Computed values

## c-ZrO2
SevenNet-l3i5 (machine-learned potential) results
volume: 11.4 Å³ per atom
lab value: volume 11.34 Å³/atom (diffraction)

## PdAuAg6 (P4/mmm), -2% uniaxial strain along [001]
SevenNet-0 (machine-learned potential) results
volume: 17.7 Å³ per atom

## ordered Sc0.75Ga0.25N (P-6m2)
DFT (PBE) results
volume: 13.0 Å³ per atom

## KYPb2O6 (I-42m)
DFT (PBEsol) results
volume: 14.2 Å³ per atom

## Mo3WSe7Te (P3m1)
GFN1-xTB (tight binding) results
volume: 19.6 Å³ per atom

## Cu6In3Al2GaO12 (P-31m), +1% biaxial strain in the (0001) plane
PET-OMat-S (machine-learned potential) results
volume: 12.6 Å³ per atom

## GaIn5AsP2Sb3 (Pm)
DFT (PBEsol) results
volume: 29.3 Å³ per atom

## SrAl2Ge2 (P-3m1)
DFT (PBEsol) results
volume: 22.8 Å³ per atom